A neutral bismuth antisite on the antimony site (Bi_Sb) (site 2 of 2) in Bi4Sb2SeTe8 (P3m1) (supercell of 45 atoms) was studied in AK13, where its calculated widest gap in the density of states around EF equals 0.758 eV and its calculated energy gap between occupied and unoccupied states equals 0.758 eV. A neutral magnesium antisite on the tin site (Mg_Sn) (site 3 of 4) in a sheet of ordered Mg0.5Zn0.5Sn2O3 (supercell of 36 atoms) was studied in GGA-PBEsol, where its calculated widest gap in the density of states around EF equals 2.416 eV and its calculated energy gap between occupied and unoccupied states equals 2.416 eV. Within mBEEF, a neutral germanium antisite on the tellurium site (Ge_Te) (3-fold site) in ordered Sn0.2Ge0.8Se0.6Te0.4 (P1) (supercell of 30 atoms) is found to have a calculated widest gap in the density of states around EF of 0.364 eV and a calculated energy gap between occupied and unoccupied states of 0.000 eV. Within HSE06 hybrid DFT, a sheet of SiBiTe3 is found to have a calculated widest gap in the density of states around EF of 2.006 eV and a calculated energy gap between occupied and unoccupied states of 2.006 eV. Within HSE06 hybrid DFT, Ca2Au4SO7 (P1) (close pair) is found to have a calculated widest gap in the density of states around EF of 2.497 eV, a calculated energy gap between occupied and unoccupied states of 2.497 eV and a pair interaction energy E_int (negative values indicate attraction) of -0.488 eV. La3Y2LuO9 (P3m1) was studied in DD-r2SCANH, where its calculated widest gap in the density of states around EF equals 4.492 eV and its calculated energy gap between occupied and unoccupied states equals 4.492 eV. Measurements on undoped LaGaO3 (orthorhombic perovskite, Pnma) find a band gap of 4.4 eV. Within HSE06 hybrid DFT, Ca substituting for La in orthorhombic LaGaO3 (Pnma) (1 in 8) is found to have a calculated widest gap in the density of states around EF of 5.171 eV, a calculated energy gap between occupied and unoccupied states of 0.000 eV, a net spin magnetisation per cell of 1 Bohr magnetons and a maximum local spin moment of 0.073 Bohr magnetons. Within mTASK, an atomically thin sheet of Hf2Sn2PtSe10 is found to have a calculated widest gap in the density of states around EF of 1.587 eV and a calculated energy gap between occupied and unoccupied states of 1.587 eV. Within TM, a neutral Te interstitial in MgCd5Te6 (R3) (24-atom cell) is found to have a calculated widest gap in the density of states around EF of 0.410 eV and a calculated energy gap between occupied and unoccupied states of 0.410 eV. Bi substituting for Te (site 3 of 7) in W3MoSeTe7 (P3m1) (1 in 21) was studied in N12, where its calculated widest gap in the density of states around EF equals 0.247 eV and its calculated energy gap between occupied and unoccupied states equals 0.000 eV. Within HSE06 hybrid DFT, Mg6TiO8 (Fm-3m) is found to have a calculated widest gap in the density of states around EF of 5.543 eV and a calculated energy gap between occupied and unoccupied states of 5.543 eV. Sc substituting for Al (4-fold site) in Mg2InAl3O8 (C2/m) (1 in 6) was studied in PBE0, where its calculated widest gap in the density of states around EF equals 5.961 eV and its calculated energy gap between occupied and unoccupied states equals 5.961 eV. A neutral hafnium antisite on the lead site (Hf_Pb) in Sc2PbHfO6 (R3) (supercell of 40 atoms) was studied in HSE06 hybrid DFT, where its calculated widest gap in the density of states around EF equals 3.895 eV and its calculated energy gap between occupied and unoccupied states equals 0.641 eV. Within TM, neutral interstitial fluorine (F_i) in SnGe2Si9 (Cm) (supercell of 36 atoms) is found to have a calculated widest gap in the density of states around EF of 0.253 eV and a calculated energy gap between occupied and unoccupied states of 0.000 eV. When undoped GaTaO4 (P2/c) is measured, the band gap is 4.61 eV (powder, diffuse reflectance). Co substituting for Ga in wolframite-type GaTaO4 (P2/c) (1 in 4) was studied in HSE06 hybrid DFT, where its calculated widest gap in the density of states around EF equals 3.946 eV and its calculated energy gap between occupied and unoccupied states equals 3.946 eV. Within HSE06 hybrid DFT, a neutral indium vacancy defect (Vac_In) in In2Al5Sb7 (I-4m2) (supercell of 28 atoms) (remark: doubtful: the moment doesn't fit the electron count, so bands are partly filled on this k-mesh) is found to have a calculated widest gap in the density of states around EF of 0.885 eV, a calculated energy gap between occupied and unoccupied states of 0.000 eV, a net spin magnetisation per cell of 0.750 Bohr magnetons and a maximum local spin moment of 0.077 Bohr magnetons. Indium on the mercury site (In_Hg) (site 2 of 2) in MgHgZnS3 (P3m1) (1/8 substitution) was studied in mBEEF (remark: doubtful: the moment doesn't fit the electron count, so bands are partly filled on this k-mesh), where its calculated widest gap in the density of states around EF equals 1.210 eV and its calculated energy gap between occupied and unoccupied states equals 0.000 eV. Within r2SCAN+D3(BJ)-ATM, a neutral phosphorus vacancy defect (Vac_P) (site 4 of 7) in InGaAl5P7 (R3m) (supercell of 42 atoms) (remark: doubtful) is found to have a calculated widest gap in the density of states around EF of 0.491 eV. Iodine on the chlorine site (I_Cl) in RbBr2Cl (P-1) (1/6 substitution) was studied in HISS, where its calculated widest gap in the density of states around EF equals 3.579 eV and its calculated energy gap between occupied and unoccupied states equals 3.579 eV. Within r2SCAN+D3(BJ)-ATM, a neutral oxygen vacancy defect (Vac_O) (next to 3 Mg and 1 Sn) in ordered Mg1.5Cd0.5SnO4 (Imm2) (supercell of 28 atoms) is found to have a calculated widest gap in the density of states around EF of 1.729 eV and a calculated energy gap between occupied and unoccupied states of 1.729 eV. As measured, undoped I (Cmce) has a band gap of 1.35 eV (electrical and photoconductivity measurements). Within rVV10, a substitutional tellurium impurity (Te_I) (site 2 of 2) in I (Cmcm) (1/32 substitution) (remark: doubtful: it relaxed to a cell whose proportions differ from the given one's by over 8%) is found to have a calculated widest gap in the density of states around EF of 0.485 eV and a calculated energy gap between occupied and unoccupied states of 0.030 eV. Within HISS, silver on the copper site (Ag_Cu) (site 2 of 3) in ScCu2InO4 (C2/m) (1/8 substitution) is found to have a calculated widest gap in the density of states around EF of 3.292 eV and a calculated energy gap between occupied and unoccupied states of 3.292 eV. When Ge0.6Si0.4 (alloy, amorphous) is measured, the optical gap is 1.53 eV (film, hydrogenated (about 10 at.% H), E04 gap (absorption 10^4 cm-1), photothermal deflection spectroscopy). Within GFN1-xTB (tight binding), bismuth on the silicon site (Bi_Si) (site 1 of 2) in ordered Ge0.6Si0.4 (I-4m2) (1/20 substitution) is found to have a calculated widest gap in the density of states around EF of 0.355 eV and a calculated energy gap between occupied and unoccupied states of 0.000 eV. Within DD-r2SCANH, MgZnS2 (I-42d) is found to have a calculated widest gap in the density of states around EF of 4.777 eV and a calculated energy gap between occupied and unoccupied states of 4.777 eV.